DFT results

[DFT-PBEsol] cubic V₂MnSi (Fm3̄m): average volume per atom = 12.0 Å³/atom
[DFT-PBE] Ag2S (Pn-3m): G_VRH = 1.07 GPa, E_VRH = 3.18 GPa, elastic modulus C11 = 44.17 GPa, elastic modulus C12 = 41.84 GPa, elastic modulus C44 = 1.01 GPa
[GLLB-SC] orthorhombic In₃P₂As (Imm2): calculated band gap E_g = 0.60 eV
[WC] LaTaO4 (P2/c), +0.5% uniaxial strain along [001]: average volume per atom = 13.6 Å³/atom; vs experiment: unstrained LaTaO4 (Cmc21): volume 13.72 Å³/atom (diffraction)
[DFT-PBE] orthorhombic Al₃AsSb₂ (Imm2), -2% biaxial strain in the (001) plane (remark: doubtful): average electronic part of the relative permittivity = 11.36
[DFT-PBE] Mg3BIn (Pm-3m): ΔH_f = 0.16 eV/atom
[DFT-r2SCAN] orthorhombic TiTaRuCo (Pmmm) (remark: doubtful: it includes the strain energy of another functional's geometry): ΔH_f = -0.45 eV/atom
[DFT (LDA)] SnWS4 (P2/m), at 2 GPa: calculated band gap E_g = 0.00 eV
[DFT-PBE] 2H-SiC (P63mc), started as wurtzite (remark: doubtful: it includes the strain energy of another functional's geometry): ΔH_f = -0.27 eV/atom; vs experiment: SiC (β, F-43m): formation enthalpy -65 kJ/mol, or -0.337 eV/atom (298.15 K)
[SevenNet-l3i5+D3(BJ) (machine-learned potential)] trigonal In₄TeSeS₂ (P3m1): ΔH_f = -0.47 eV/atom
[DFT-r2SCAN] tetragonal YSc₂InN₄ (I4/mmm), +4.5% shear strain between [110] and [001] (remark: without LO-TO splitting): highest Γ-point phonon frequency = 541 1/cm
[DFT-PBE] tetragonal NbP₄ (P4/mmm): calculated band gap E_g = 0.00 eV